{"formula": "BN", "sg": "No. 187", "case": "nanosheet, layer number N = 1", "xc": "r2SCAN+rVV10", "m_e* [m_0]": 0.94}
{"formula": "MoWCo4", "sg": "No. 216", "case": "manganese dopant on a cobalt site, 6.25% Mn doping", "xc": "PBEsol", "lattice constant a [Å]": 6.538, "average nearest-neighbor distance at the 6-coordinate dopant site [Å]": 2.294, "ΔV_atom/V_atom [%]": 0.435}
{"formula": "PtRh2Co3", "sg": "No. 1", "xc": "PBEsol", "average volume per atom [A^3/atom]": 12.5}
{"formula": "SnSi3(11-20) surface", "sg": "No. 160", "case": "H-capped slab of thickness 8.1 Å", "xc": "RPBE", "ionization potential [eV]": 4.62}
{"formula": "TaWS4", "sg": "No. 187", "xc": "rev-vdW-DF2", "DOS within ~0.4 eV of E_F [states/eV per atom]": 0.350}
{"formula": "TaSi3C2Ge2", "sg": "No. 8", "xc": "r2SCAN", "DOS within ~0.4 eV of E_F [states/eV per atom]": 0.236}
{"formula": "HfSn3O8", "sg": "No. 121", "xc": "MACE-MPA-0+D3(BJ) (machine-learned potential)", "remark": "doubtful: the cell and its end members may not have kept one structure", "energy relative to the composition-weighted average of HfO2 and SnO2 in their P42/nmc forms [meV per atom]": 12.16}
{"formula": "HfScW2V2", "sg": "Imm2", "xc": "PET-MAD-S 1.6 (machine-learned potential)", "ΔH_f [eV/atom]": -0.02}
{"formula": "GeSi7", "sg": "No. 121", "case": "neutral silicon vacancy defect (site 1 of 3), 32 atoms/cell", "xc": "PBE", "theoretical electronic gap between occupied and empty levels [eV]": 0.000}
{"formula": "Na6BiSbO8", "sg": "No. 3", "xc": "PBE", "bulk modulus [GPa]": 63}
{"formula": "rock-salt ZrC", "sg": "Fm-3m", "xc": "PBE", "average volume per atom [A^3/atom]": 13.1, "lab value": "volume = 12.98 Å³/atom (298 K, diffraction)"}
{"formula": "KLaTiO4", "sg": "P4/nmm", "case": "(100) surface, 7.6 Å film", "xc": "r2SCAN", "surface formation energy [J/m2]": 0.91}